With DFT-r2SCAN, we obtain for orthorhombic dicobalt silicide a cohesive energy (Ec) of 5.02 eV per atom.
With optB88-vdW, we obtain for Yb2Ti2O7 (space group Fd-3m) an a of 10.084 Å. In experiments on Yb2Ti2O7 (Fd-3m), a = 10.007 Å (cubic pyrochlore, 100 K, neutron powder diffraction).
Calculations on HfMo2 (space group Fd-3m) with optB88-vdW yield a mean atomic volume of 18 Å^3/atom. Experimentally, it has a volume of 17.90 Å³/atom (diffraction).
Calculations on Ruddlesden–Popper Sr3Ti2O7 (space group I4/mmm) with PBE+D3 yield an a of 3.904 Å and a length of lattice vector c of 20.315 Å. As measured, it has a = 3.9, c = 20.38 Å (Sr3Ti2O7 type).
Calculations on Sr₄V₂O₄(Se₂O₅)(SeO₃)₄ (space group No. 43) with r2SCAN0 yield a calculated minimum vertical gap between the valence and conduction bands of 5.24 eV. When it is measured, the band gap is 2.66 eV (powder, UV-vis diffuse reflectance).
Calculations on spinel Sn3N4 (space group Fd-3m) (on the r2SCAN structure) with mBJ yield a calculated minimum vertical gap between the valence and conduction bands of 1.53 eV. Experiment gives it a band gap of 1.6 eV (γ, spinel, direct, approximate).
Calculations on forsterite (Mg2SiO4) (space group Pnma) with BEEF-vdW yield a calculated energy band gap of 4.8 eV. When Mg2SiO4 (Pnma) is measured, the band gap is 8.7 eV (forsterite, 300 K, normal-incidence specular reflectance).
With DFT-PBEsol, we obtain for honeycomb lithium iridate a spin moment at the Ir site of 0.43 μB. When Li2IrO3 (C2/m) is measured, the ordered moment is 0.4 μB (for Ir, 5.9 K, neutron powder diffraction).